First-principles data

HfN [P6$_3$/mmc, hexagonal] | PBE | calculated band gap: 0.00 eV; vs measured: HfN (Fm-3m): band gap 0 eV (a metal, no gap)
tetragonal Fe$_2$B [I4/mcm, tetragonal], neutral V$_{\mathrm{Fe}}$ center, 24-atom host supercell, B-rich regime | PET-OMat-S (machine-learned potential) | formation energy: 1.57 eV
MoWNb$_2$ [Cmmm, orthorhombic], (010) surface plane, 4.5-Å-thick slab | WC (remark: doubtful: it includes the strain energy of another functional's geometry) | surface energy: 2.80 J/m²
SiGe [Pm, monoclinic], neutral O$_{\mathrm{i}}$ center, supercell of 32 atoms | AM05 | calculated widest gap near the Fermi level: 0.294 eV | calculated gap between filled and empty levels: 0.294 eV; vs measured: Si0.5Ge0.5 (alloy, amorphous): optical gap 1.43 eV (film, hydrogenated a-Si,Ge:H, about 50 at.% Ge, magnetron sputtered, Tauc plot)
NiPt$_2$Fe [P4/mmm, tetragonal], (110) surface plane, 3.8-Å-thick slab | PET-OMat-S (machine-learned potential) | surface energy: 2.10 J/m²
Zn$_2$Hg$_2$Se$_2$TeS [R3m, rhombohedral], (11-20) surface plane, 4.3-Å-thick slab | LDA | electron affinity: 4.04 eV
Ti$_2$GeSi$_3$ [C2, monoclinic], (100) surface plane, 8.4-Å-thick slab | PBEsol | work function: 4.27 eV
skippenite (Bi$_2$Se$_2$Te), freestanding sheet, 1-layer slab | r2SCAN+D4 | electron affinity: 4.69 eV
Ga$_2$BaAs$_2$ [P2$_1$/c, monoclinic], (010) surface plane, 14.8-Å-thick slab | PBEsol | ionization energy: 3.54 eV
B2 AlRu, (110) surface plane, 12.6-Å-thick slab | WC (remark: doubtful: it includes the strain energy of another functional's geometry) | surface energy: 2.54 J/m²
Ti$_2$CaSrO$_6$ [I-42m, tetragonal], (100) surface plane, 8.2-Å-thick slab | r2SCAN (remark: doubtful: it includes the strain energy of another functional's geometry) | surface energy: 1.15 J/m²
Cd$_4$SSe$_3$ [R3m, rhombohedral] | PBEsol | lattice constant a: 4.259 Å | lattice constant c: 41.77 Å